DFT results

formula  symmetry  system  method  remark  result  measured
Al2 Be2 Co3 Cu2  I4/mmm  -  PBEsol  -  formation energy from the elements -0.38 eV atom⁻¹  -
LaAgNb4O12  P2  -  PBEsol  -  D_calc 5.64 g/cm³  -
Ag1 Cs3 I3 Rb1  R3̄m  -  r2SCAN+rVV10  -  lowest optical phonon frequency 30 1/cm; maximum zone-center phonon frequency with LO-TO splitting 93 1/cm; frequency of Rb vibrating in phase with its periodic images 53 1/cm  -
Be4 Cu1 Pt1  F4̄3m  -  r2SCAN  -  magnetic moment per atom 0.00 μB per atom  -
actinium oxide iodide  P4/nmm  -  r2SCAN+D4  -  V/N 27.8 Å^3/atom  -
NaPb2Sn2  C2/m  -  r2SCAN+rVV10  -  formation energy from the elements -0.05 eV atom⁻¹  -
Na6H2TeS  I-42m  -  r2SCAN+rVV10  -  magnetic moment per atom 0.00 μB per atom  -
ordered Hf₀.₅Zr₀.₅  P6̄m2  -  PBEsol  -  phonon-limited electrical resistivity at 300 K in the lowest-resistivity direction 43.84 μΩ-cm; ratio of the resistivity along the least conductive direction to that along the most conductive 1.11; resistivity due to phonon scattering at 77 K, calculated with Ziman's formula 8.70 μΩ-cm; phonon-limited temperature coefficient of resistivity α (300 K) 0.35 % per K; Drude transport lifetime τtr at T = 300 K 7.1 fs; plasma frequency (PBEsol) 3.89 eV  -
LiMgAsO4  Pnma  -  HSE06  -  calculated band gap 5.85 eV  -
Ga2 La2 O7 Sr1  I4/mmm  -  r2SCAN  without LO-TO splitting  highest optical phonon frequency at Γ 714 1/cm  -
strontium bromoiodide  Pbcm  -  HSE06  -  calculated smallest direct band-gap energy Eg,dir 4.82 eV; bandgap calculated with spin–orbit coupling (SOC) 4.56 eV  SrIBr (Pnma): optical gap = 5.7 eV (78 K)
In1 Pd3  Pmma  -  PBEsol  -  phonon-limited electrical resistivity at 300 K in the lowest-resistivity direction 6.60 μΩ-cm; ratio of the resistivity along the least conductive direction to that along the most conductive 1.16; resistivity due to phonon scattering at 77 K, calculated with Ziman's formula 1.26 μΩ-cm; phonon-limited temperature coefficient of resistivity α (300 K) 0.353 % per K; Drude transport lifetime τtr at T = 300 K 28.7 fs; plasma frequency (PBEsol) 4.92 eV  -
As1 Cu2 P1 S2  C222₁  -  r2SCAN  -  high-frequency dielectric constant 13.64; lowest optical phonon frequency ω_opt(Γ) 61 1/cm; maximum zone-center phonon frequency with LO-TO splitting 434 1/cm; polar coupling factor 1/ε(∞) − 1/ε(0) 0.0074  -
Ge1 S1 Se1  Cc  temperature: 300, bands: hse06, carriers: holes, doping: 19  strained cells' stresses (r2SCAN)  -  input longitudinal modulus for the AMSET calculation 41 GPa  -
Pd6Si2P  P-62m  -  r2SCAN  -  magnetic moment per atom 0.00 μB per atom  -
Ba1 F3 I3 Ra2  Cmme  -  r2SCAN  -  high-frequency dielectric constant 3.42; lowest optical phonon frequency 43 1/cm; maximum vibrational wavenumber 289 1/cm  -
C1 Te1 Zr3  Cmcm  -  r2SCAN  -  formation energy from the elements -0.90 eV atom⁻¹  -
Bi1 Cu1 I6 Li2  R3  -  r2SCAN+D4  -  conduction-band effective mass 1.63 mₑ  -
H2 Rb1 S2 Tl1  I4/m  -  a calculation of effective masses (r2SCAN on HSE06's structure, without spin-orbit coupling)  -  lowest hole effective mass in any crystal direction 1.22 mₑ; maximum eigenvalue of the hole effective-mass tensor 1.46 mₑ; energy separation between the highest and second-highest valence bands at the VBM k-point 0.15 eV; minimum energy separation to the next conduction band for states near the CBM 0.81 eV; smallest separation ΔE_min to the next band for near-edge hole states 0.02 eV  -
silver(I) dicyanamide  Cmcm  -  optB86b-vdW  -  D_calc 3.43 g/cm³; ΔE vs. competing phases 422 meV atom⁻¹  -
Au3 Na2 Si1  R3̄m  -  a learned potential, which relaxed it where DFT didn't  -  volume after relaxation with a machine-learning potential only 18.29 Å^3/atom; formation energy ΔEf predicted by a machine-learned interatomic potential (MLIP) for its own relaxed structure -0.207 eV atom⁻¹; energy above hull (E_hull) from relaxation with only a machine learning interatomic potential 12 meV atom⁻¹  -
H1 K2 Nb1 O4  Cm  -  r2SCAN, of the electrons alone, at long wavelengths  -  refraction index 1.906; birefringence Δn 0.222  -
Ga2I3  R-3  -  r2SCAN+rVV10  -  total (electronic + ionic) dielectric constant 11.1  -
LaPtSi  P-6m2  -  anisotropic Eliashberg theory in PBEsol  -  Tc obtained by solving the anisotropic Eliashberg equations 9.5 K  LaPtSi (tI12, I41md): superconducting temperature = 3.48 K
ordered K₀.₅Li₀.₅GaSb  P3m1  -  r2SCAN+rVV10, averaged at 300 K  -  average effective mass of holes 0.31 mₑ  -
Ti2NbCu  Fm-3m  -  r2SCAN  -  calculated band gap 0.00 eV  -
S2 Sn2 Ta1  R3m  -  r2SCAN  -  photon-energy span of the optically clear window above the lowest-lying plasmon mode 0.00 eV; width of the photon-energy interval showing hyperbolic behaviour 0.00 eV; chroma C* 8; L* value 81; CIE a* 2; b* 7  -
SrMg7P  I4mm  -  PBEsol  -  formation energy from the elements -0.21 eV atom⁻¹  -
Ba2 O6 V1 Y1  Fm3̄m  -  HSE06  -  calculated band gap 2.84 eV  -
potassium acid carbonate  P1  -  r2SCAN  -  D_calc 2.14 g/cm³; cohesive energy 4.83 eV atom⁻¹  -
Co1 Li2 Si1  F4̄3m  -  r2SCAN  -  formation energy from the elements -0.15 eV atom⁻¹  -
Au1 Sb1 Te1  C2/c  gap: own, wavelength: 589, thickness: 500  r2SCAN  -  birefringence at 589 nm 0.765  -